Calculated properties

[r2SCAN meta-GGA] Cu9Mg2Gd (P63/mmc, #194) (remark: the magnetic order is undecided): maximum local magnetic moment = 7.07 μ_B, magnetization = 0.00 T, absolute DOS spin polarization at EF = 0.00 %, energy of the lowest non-ferromagnetic order relative to the ferromagnetic state = -4 meV per magnetic atom [observed: saturation moment per atom 0.5833 μB (single crystal, in a saturating field, magnetisation isotherm)]
[r2SCAN+rVV10] Fe4Zr3Si4 (Immm, #71): maximum local magnetic moment = 2.19 μ_B, magnetization = 0.00 T, absolute DOS spin polarization at EF = 0.00 %, energy of the lowest non-ferromagnetic order relative to the ferromagnetic state = -24 meV per magnetic atom
[HSE06 hybrid DFT] spinel magnesium ferrite: maximum local magnetic moment = 4.07 μ_B, magnetization = 1.55 T [observed: ordered moment 3.89 μB (spinel, for Fe, Fe3+ on tetrahedral A site, 14 mol% Mg on A sites, neutron diffraction), saturation magnetisation 0.138 T (magnesioferrite)]
[r2SCAN meta-GGA] VHfGe (I4/mmm, #139): maximum local magnetic moment = 1.13 μ_B, magnetization = 0.00 T, absolute DOS spin polarization at EF = 0.00 %, energy of the lowest non-ferromagnetic order relative to the ferromagnetic state = -32 meV per magnetic atom
[PBE0] Zr7Hf8AuO32 (P1, #1) (remark: the magnetic order is undecided): maximum local magnetic moment = 0.46 μ_B, magnetization = 0.02 T
[r2SCAN meta-GGA] InLa2N (P63/mmc, #194) (remark: the magnetic order is undecided): maximum local magnetic moment = 0.15 μ_B, magnetization = 0.10 T, absolute DOS spin polarization at EF = 29 %
[r2SCAN+U] Ca8La8Mn7Fe8ZrO48 (P1): maximum local magnetic moment = 3.92 μ_B, magnetization = 0.77 T, energy of the lowest non-ferromagnetic order relative to the ferromagnetic state = 6 meV per magnetic atom
[r2SCAN meta-GGA] Pd13Fe3 (Amm2, #38): maximum local magnetic moment = 3.56 μ_B, magnetization = 0.72 T, absolute DOS spin polarization at EF = 61 %, energy of the lowest non-ferromagnetic order relative to the ferromagnetic state = 57 meV per magnetic atom
[r2SCAN meta-GGA] Al2FeMn (Pmmm, #47): maximum local magnetic moment = 3.30 μ_B, magnetization = 0.00 T, absolute DOS spin polarization at EF = 0.00 % [observed: Al2FeMn (alloy, Pm-3m): saturation moment per atom 0.4725 μB (5 K, vibrating sample magnetometry)]
[r2SCAN+rVV10] ZnNi8 (P-1, #2): maximum local magnetic moment = 0.72 μ_B, magnetization = 0.61 T, absolute DOS spin polarization at EF = 70 %, energy of the lowest non-ferromagnetic order relative to the ferromagnetic state = 27 meV per magnetic atom
[r2SCAN meta-GGA] K2AgF4 (potassium tetrafluoroargentate(II)) (P21/c, #14) (remark: the magnetic order is undecided): maximum local magnetic moment = 0.57 μ_B, magnetization = 0.09 T
[r2SCAN meta-GGA] Nd2Fe4Rh13 (R3m) (remark: 4f moments left out): maximum local magnetic moment = 3.43 μ_B, magnetization = 0.00 T, absolute DOS spin polarization at EF = 0.00 %, energy of the lowest non-ferromagnetic order relative to the ferromagnetic state = -10 meV per magnetic atom
[r2SCAN meta-GGA] Bi2La4Te (I4/mmm, #139) (remark: the magnetic order is undecided): maximum local magnetic moment = 0.16 μ_B, magnetization = 0.01 T, absolute DOS spin polarization at EF = 8 %, energy of the lowest non-ferromagnetic order relative to the ferromagnetic state = 1 meV per magnetic atom
[r2SCAN+rVV10] Li3GdI3Br3 (Cm) (remark: the magnetic order is undecided): maximum local magnetic moment = 6.97 μ_B, magnetization = 0.28 T, energy of the lowest non-ferromagnetic order relative to the ferromagnetic state = 0.0 meV per magnetic atom
[r2SCAN+rVV10] U4K3O12 (Im-3m, #229) (remark: the magnetic order is undecided): maximum local magnetic moment = 0.70 μ_B, magnetization = 0.00 T, energy of the lowest non-ferromagnetic order relative to the ferromagnetic state = -8 meV per magnetic atom
[r2SCAN+U] In2Co3O8 (C2/m, #12): maximum local magnetic moment = 0.99 μ_B, magnetization = 0.00 T, energy of the lowest non-ferromagnetic order relative to the ferromagnetic state = -1 meV per magnetic atom
[r2SCAN meta-GGA] GaCo4Fe (C2/m, #12): maximum local magnetic moment = 3.01 μ_B, magnetization = 1.68 T, absolute DOS spin polarization at EF = 58 %, energy of the lowest non-ferromagnetic order relative to the ferromagnetic state = 51 meV per magnetic atom
[r2SCAN meta-GGA] CdPd2ScY4 (I4/mcm, #140): maximum local magnetic moment = 0.23 μ_B, magnetization = 0.06 T, absolute DOS spin polarization at EF = 3 %
[r2SCAN meta-GGA] FeSc6As2 (P-62m, #189): maximum local magnetic moment = 2.27 μ_B, magnetization = 0.04 T, absolute DOS spin polarization at EF = 38 %, energy of the lowest non-ferromagnetic order relative to the ferromagnetic state = 9 meV per magnetic atom
[r2SCAN+U] Al7Cu4LuO16 (P2/m, #10): maximum local magnetic moment = 0.74 μ_B, magnetization = 0.00 T, energy of the lowest non-ferromagnetic order relative to the ferromagnetic state = -3 meV per magnetic atom
[HSE06 hybrid DFT] V12PbCa3O32 (C2/m, #12) (remark: the magnetic order is undecided): maximum local magnetic moment = 0.77 μ_B, magnetization = 0.07 T, energy of the lowest non-ferromagnetic order relative to the ferromagnetic state = 0.0 meV per magnetic atom
[r2SCAN meta-GGA] ScPuB4 (P6/mmm, #191): maximum local magnetic moment = 4.21 μ_B, magnetization = 0.00 T, absolute DOS spin polarization at EF = 0.00 %, energy of the lowest non-ferromagnetic order relative to the ferromagnetic state = -204 meV per magnetic atom
[r2SCAN+U] MnSr2Cl6 (P21/c, #14) (remark: the magnetic order is undecided): maximum local magnetic moment = 4.46 μ_B, magnetization = 0.00 T, energy of the lowest non-ferromagnetic order relative to the ferromagnetic state = 0.0 meV per magnetic atom
[r2SCAN+rVV10] NbU3C4 (P2/c, #13): maximum local magnetic moment = 1.34 μ_B, magnetization = 0.00 T, absolute DOS spin polarization at EF = 0.00 %, energy of the lowest non-ferromagnetic order relative to the ferromagnetic state = -6 meV per magnetic atom